Crystal	Space group	System	Theory	Remark	Result	lab value
BaTiO₃	C222₁	Sc_Ti defect (site 2 of 2), site fraction 1/6	PBEsol	-	calculated widest gap near the Fermi level 2.117 eV; calculated gap between filled and empty levels 0.000 eV	undoped BaTiO3 (tetragonal, P4mm): band gap = 3.3 eV
BaHfAs2O8	P-3	-	HSE12	-	calculated widest gap near the Fermi level 6.565 eV; calculated gap between filled and empty levels 6.565 eV	-
YSc4AlN6	C2/m	neutral N vacancy (site 1 of 4), 36-atom cell	HSE06	-	calculated widest gap near the Fermi level 1.020 eV; calculated gap between filled and empty levels 0.000 eV	-
Mo₃S₃Se₂Te	P1	neutral V_Mo defect (next to 2 S, 2 Se and 2 Te), supercell of 36 atoms	r²SCAN+D3(BJ)	-	calculated widest gap near the Fermi level 0.210 eV; calculated gap between filled and empty levels 0.056 eV	-
LiP	P2₁/c	Na_Li defect (9-fold site), site fraction 1/32	B3LYP	-	calculated widest gap near the Fermi level 2.045 eV; calculated gap between filled and empty levels 2.045 eV	-
Na₂HgBr₄	Cmmm	neutral Hg_Na defect, supercell of 28 atoms	GW (G0W0 from r²SCAN)	-	calculated widest gap near the Fermi level 1.508 eV; calculated gap between filled and empty levels 1.415 eV	-
TeI4	P-1	neutral Li interstitial, 30-atom cell	HSE06+D3(BJ)	-	calculated widest gap near the Fermi level 1.677 eV; calculated gap between filled and empty levels 0.000 eV	-
orthorhombic YAlO₃	-	P_O defect (4-fold site), with 4.17% phosphorus	PBEsol+SOC	-	calculated widest gap near the Fermi level 3.304 eV; calculated gap between filled and empty levels 0.531 eV	-
ordered Sn₀.₅GeSi₁.₅N₄	Imm2	P_N defect (next to 2 Ge and 2 Si), site fraction 1/16	HSE06	-	calculated widest gap near the Fermi level 1.709 eV; calculated gap between filled and empty levels 1.709 eV	-
beta-LiFePO₄	-	Ga_Fe defect, site fraction 1/4	HSE06	doubtful	calculated widest gap near the Fermi level 1.003 eV	-
CdP₂	Pna2₁	Al_P defect (site 2 of 2), site fraction 1/16	HSE06	-	calculated widest gap near the Fermi level 0.994 eV; calculated gap between filled and empty levels 0.994 eV	undoped CdP2 (phase not stated): band gap = 1.93 eV (approximate)
Ga₆AlSb₇	Cm	-	HSE06	-	calculated widest gap near the Fermi level 0.914 eV; calculated gap between filled and empty levels 0.914 eV	-
SrNi2V2O8	R-3	neutral Ni vacancy, 52-atom cell	HISS	-	calculated widest gap near the Fermi level 3.162 eV; calculated gap between filled and empty levels 0.072 eV; net spin moment of the cell 0.000 μB; largest spin moment on one atom 1.751 μB	-
chalcopyrite MgSiP₂	-	Cd_Mg defect, site fraction 1/16	MN12-SX	-	calculated widest gap near the Fermi level 2.026 eV; calculated gap between filled and empty levels 2.026 eV	undoped MgSiP2 (chalcopyrite, I-42d): band gap = 2.03 eV (298 K, pseudodirect, E perpendicular to c, photoconductivity)
chalcopyrite CuAlS₂	-	-	LC-ωPBE	-	calculated widest gap near the Fermi level 7.988 eV; calculated gap between filled and empty levels 7.988 eV	band gap = 3.5 eV (chalcopyrite, direct)
orthorhombic MgSiN₂	-	Se_N defect (site 1 of 2), site fraction 1/16	TASK	-	calculated widest gap near the Fermi level 3.347 eV; calculated gap between filled and empty levels 1.745 eV	undoped MgSiN2 (wurtzite-type superstructure, orthorhombic, Pna21): band gap = 5.6 eV (powder, X-ray absorption and emission spectroscopy)